Calculations on SnZrHfS$_6$ (R3) with HSE12 yield a calculated E$_g$ of 1.74 eV. Calculations on Ti4MnSe8 (F-43m) with r2SCAN yield a mean atomic volume of 22.7 Å^3/atom. With WC, we obtain for a P-for-Se substitution ($\mathrm{P_{Se}}$) (next to 1 Rh and 2 Sb) in a sheet of RhSbSe$_4$ (on 1 of 24 sublattice sites) an ionization energy of 5.50 eV. With r2SCAN, we obtain for the Hg$_4$CdSe$_4$Te(1 0 0) surface (I$\bar{4}$m2) (t$_{film}$ = 6.6 Å) a CBM depth below vacuum of 4.52 eV. With BLYP, we obtain for NiCo$_5$Ir (I4mm) a calculated E$_g$ of 0.00 eV. With PBEsol, we obtain for Ni$_3$V (Pmmn) a mean atomic volume of 10.8 Å^3/atom. Measurements on Ni3V (I4/mmm) find a volume of 11.31 Å³/atom (diffraction). With r2SCAN, we obtain for a Ni-for-Ir substitution ($\mathrm{Ni_{Ir}}$) in Ir$_2$CaSrSi$_2$ (P4mm) (on 1 of 8 sublattice sites) an energy of substitution of 1.02 eV. Calculations on the Al$_3$Ni$_2$Ta(1 1 0) surface (P4/mmm) (t$_{film}$ = 8.1 Å) with PBEsol yield a N(E) within ~0.2 eV of E$_F$ of 0.608 states/eV per atom. Calculations on copper metasilicate (Pmma) with r²SCAN-L (remark: not the ground state) yield a largest local magnetic moment (spin contribution) of 0.668 μ_B. Calculations on a neutral Pd vacancy defect ($\mathrm{Vac_{Pd}}$) (site 2 of 5) in ZnPd$_{14}$Sc (P4/mmm) (32-atom simulation cell) with r2SCAN yield a N(E) within ~0.4 eV of E$_F$ of 1.010 states/eV per atom. With HSE06, we obtain for the (0001) surface of In2Te (P-3m1) (5.5 Å film) an ionization energy of 4.46 eV. With HSE12s, we obtain for the (110) surface of RuPt5Pd4 (P4/mmm) (3.9 Å film) a N(E) within ~0.2 eV of E$_F$ of 0.886 states/eV per atom. Calculations on the NiTiHfSi$_3$(0 1 0) surface (Amm2) (t$_{film}$ = 5.6 Å) with PBEsol yield a surface energy γ of 2.10 J/m^2. Calculations on an Ag-for-Rh substitution ($\mathrm{Ag_{Rh}}$) in InRh$_2$Mg (Fm$\bar{3}$m) (on 1 of 16 sublattice sites) with r2SCAN yield an energy of substitution of 0.68 eV. With HSEsol, we obtain for the (110) surface of Al2CO (I-42d) (7.8 Å film) an ionization energy of 5.44 eV. With r²SCAN+SOC, we obtain for the Zn$_2$AuPd$_6$(0 0 1) surface (Fmmm) (t$_{film}$ = 12.0 Å) a N(E) within ~0.2 eV of E$_F$ of 0.551 states/eV per atom.